Simulation summary

In the lab, BaGe2 (I41/amd) shows a volume of 27.76 Å³/atom (diffraction). barium digermanide (P6/mmm, No. 191) was studied in HSEsol, where its volume equals 27 Å³/atom.
Within SevenNet-0+D3(BJ) (machine-learned potential), rubidium lead trichloride (R-3, No. 148) (under biaxial strain of -0.8% in the (11-20) plane) is found to have a volume of 34 Å³/atom.
C4H9PO4S (Pc, No. 7) was studied in r2SCAN+D3(BJ), where its volume equals 11 Å³/atom.
MoSn2 (Fddd, No. 70) was studied in r2SCAN+rVV10, where its volume equals 21 Å³/atom.
Mn2Ga2Si (P-3m1) (spins alternating (11-20) planes) was studied in GGA-PBEsol, where its volume equals 14 Å³/atom.
TaAu5 (P4/mmm) (-1.5% uniaxial strain along [100]) was studied in DFT-LDA, where its volume equals 17 Å³/atom.
In experiments on Nb3Sn (Pm-3n), the volume is 18.42 Å³/atom (diffraction). A15 niobium-tin was studied in GGA-PBEsol, where its volume equals 18 Å³/atom.
PbHg3SeTe3 (Pmm2, No. 25) was studied in PET-OMat-S+D3(BJ) (machine-learned potential), where its volume equals 36 Å³/atom.